- ordered Na0.5Li0.5AsF6 (R-3m): BLYP electron effective mass 1.01 m_e
- TiFeTe (F-43m): DFT-PBE electron effective mass 0.69 m_e
- Zn6SSe3Te2 (P3m1), at 1.5 GPa: DFT-PBE electron effective mass 0.09 m_e
- sphalerite ZnTe: LDA (VWN) electron effective mass 0.06 m_e [experiment: electron mass 0.13 m_e]
- CaMgNH (I-4m2), lattice parameters set to CaMgNF values: DFT-PBE electron effective mass 0.42 m_e
- Ba2TiSnO6 (Fm-3m): DFT-PBE electron effective mass 0.47 m_e
- InGa5P3As3 (Cm), -0.75% (001) biaxial strain: PBEsol+D3(BJ) electron effective mass 0.09 m_e
- ordered In0.2Ga0.8P0.6As0.4 (R3m): DFT-PBEsol electron effective mass 0.06 m_e
- Sn2BiNbO6 (Pmm2): DFT (LDA) electron effective mass 0.56 m_e
- CdCl2 (R-3m), ε_biax = +3% in the (0001) plane, all other strains zero: revPBE+D3(BJ) electron effective mass 0.39 m_e
- Sc2InN3 (P-3m1): DFT (r2SCAN) electron effective mass 0.54 m_e
- wurtzite GaN, +2% (0001) biaxial strain: DFT-PBEsol electron effective mass 0.14 m_e [experiment: unstrained GaN (P63mc): electron mass 0.22 m_e (300 K, experimental literature value)]
- GaBCO, isolated sheet: DFT-PBEsol electron effective mass 0.48 m_e
- ordered W0.5Mo0.5S2 (P-6m2), +1.5% (0001) biaxial strain: PBE+D3(BJ) electron effective mass 0.64 m_e
- ordered PbZr0.5Ti0.5O3 (Cm): DFT-PBEsol (remark: doubtful) electron effective mass 0.70 m_e
- KFeHf2O6 (Amm2): DFT-PBEsol (remark: not the ground state; doubtful) electron effective mass 4.45 m_e
- Sr2HfSnO6 (Fm-3m): DFT (r2SCAN) electron effective mass 0.36 m_e
- ordered Cd0.875Mg0.125Se (P3m1): DFT-PBE electron effective mass 0.07 m_e
- Pb2OF5 (C2/m), on the lattice of Sn2OF5: DFT (LDA) electron effective mass 0.66 m_e
- LuInGa2O6 (R3), -1.6% (0001) biaxial strain: DFT-PBEsol electron effective mass 0.27 m_e
- HfZrO4 (P-4m2): vdW-DF2 electron effective mass 0.98 m_e
- WSe3 (P4/ncc), -1% (001) biaxial strain: r²SCAN+rVV10 electron effective mass 0.32 m_e
- CsLiCrO4 (F-43m), +3% (111) biaxial strain: DFT-PBEsol electron effective mass 3.49 m_e
- ordered ZrS1.6Se0.4 (P-3m1): DFT-PBEsol (remark: doubtful: the gap is so narrow that the bands may be inverted) electron effective mass 0.49 m_e
- MgTa2O6 (P42/mnm), at 16 GPa: WC electron effective mass 1.32 m_e
- YScAlN3 (C2/m): SCAN electron effective mass 0.34 m_e
- AlB5N3P3 (Cm), -1.6% (001) biaxial strain: GFN1-xTB (tight binding) (remark: doubtful) electron effective mass 1.62 m_e
- Ba3ZrTi2O9 (Pmm2): DFT (r2SCAN) electron effective mass 0.82 m_e
- Cs2PtC2 (P-3m1), +4.5% uniaxial strain along [0001], other dimensions held: DFT-PBE (remark: doubtful) electron effective mass 0.50 m_e
- Sc5AlN6 (P-6m2): DFT-PBEsol electron effective mass 0.42 m_e
- ordered Ge0.5Si0.5O2 (I41md), lattice parameters set to SnSiO4 values: DFT (LDA) electron effective mass 0.18 m_e
- ordered Ga0.25Al0.75As (Cm), [001], [010] shear strain component = +1.5%: DFT-PBE electron effective mass 0.13 m_e